Hf₂(CN₂)N₂ in No. 164 was studied in DFT-r2SCAN, where its bulk modulus equals 179 GPa.
Within DFT-r2SCAN, YMgGe in P-62m is found to have a bulk modulus of 70 GPa.
Tl₄BaTe₃ in No. 140 was studied in r2SCAN+rVV10, where its bulk modulus equals 28 GPa.
Within DFT-r2SCAN, CrMoO₄ in No. 65 is found to have a bulk modulus of 247 GPa.
Within DFT-PBEsol, Li₂Ti₅N₆ in No. 166 is found to have a bulk modulus of 188 GPa.
chalcopyrite-type zinc tin antimonide was studied in r2SCAN+rVV10, where its bulk modulus equals 50 GPa. Experiment gives ZnSnSb2 (I-42d) a bulk modulus of 52.6 GPa (polycrystal, from pulse-echo speeds of sound extrapolated to zero porosity).
Within DFT-r2SCAN, Tm₁₁S₁₄ in No. 12 is found to have a bulk modulus of 80 GPa.
Pb₄Fe₂Cr₃Sb₃O₁₆ in No. 8 was studied in r2SCAN+U, where its bulk modulus equals 61 GPa.
Within r2SCAN+U, MgNi₃O₄ in No. 123 is found to have a bulk modulus of 200 GPa.
RhTiSbO₆ in No. 102 was studied in DFT-r2SCAN, where its bulk modulus equals 230 GPa.
Within DFT-r2SCAN, zeta-dimanganese nitride in No. 60 is found to have a bulk modulus of 111 GPa.
aluminum monobromide in No. 63 was studied in r2SCAN+D4, where its bulk modulus equals 15 GPa.
CaHf₃C₂N₂ in No. 194 was studied in DFT-r2SCAN, where its bulk modulus equals 207 GPa.
Within r2SCAN+U, Fe₅O₆ in No. 14 is found to have a bulk modulus of 178 GPa.
HfTeO₅ in No. 15 was studied in DFT-r2SCAN, where its bulk modulus equals 211 GPa.
MgZr₂N₃ in No. 15 was studied in DFT-PBEsol, where its bulk modulus equals 226 GPa.